In experiments on unstrained SrMoO3 (Pm-3m), the Debye temperature is 510 K (polycrystal, 89% dense, from elastic constants, ultrasonic pulse-echo sound speeds). When cubic strontium molybdate(IV) (with the lattice vectors of BaMoO3) is calculated with GGA-PBE, the Poisson's ratio (Hill average) is 0.296, the longitudinal speed of sound in a polycrystal is 6.424 km/s, the transverse speed of sound in a polycrystal is 3.455 km/s and the elastic Debye temperature is 483.0 K. Experimentally, unstrained ScN (Fm-3m) has a Debye temperature of 721 K. When rock-salt ScN (Fm-3m) (on the lattice of HfN) is calculated with GGA-PBE, the Poisson's ratio (Hill average) is 0.187, the longitudinal speed of sound in a polycrystal is 9.577 km/s, the transverse speed of sound in a polycrystal is 5.943 km/s and the elastic Debye temperature is 862.2 K. We ran GGA-PBEsol on L12 YIn3 and found that its Poisson's ratio (Hill average) is 0.291, its longitudinal speed of sound in a polycrystal is 3.699 km/s, its transverse speed of sound in a polycrystal is 2.007 km/s and its elastic Debye temperature is 231.8 K. When hafnium(IV) nitride (No. 220) is calculated with r²SCAN, the Poisson's ratio (Hill average) is 0.400.